Calculated properties

formula  space group  functional  remark  result  expt.
tetragonal palladium(II) selenide  P4₂/mbc  GGA-PBEsol  -  volume 19.5 Å³ per atom  volume 19.50 Å³/atom (153 K, diffraction)
m-gallium(II) telluride  -  optB86b-vdW  -  ΔH_f -0.33 eV/atom  formation enthalpy -78.8 kJ/mol (298 K, calorimetry)
orthorhombic CsTmZnTe₃ (cesium thulium zinc telluride)  Cmcm  MS2  -  volume 35.6 Å³ per atom  volume 34.86 Å³/atom (153 K, diffraction)
γ-cuprous bromide  -  r2SCANh  of the electrons alone, at long wavelengths  refraction index 2.11; optical birefringence 0.000  refractive index 2.16 (zincblende, single crystal, at 535 nm, 298 K)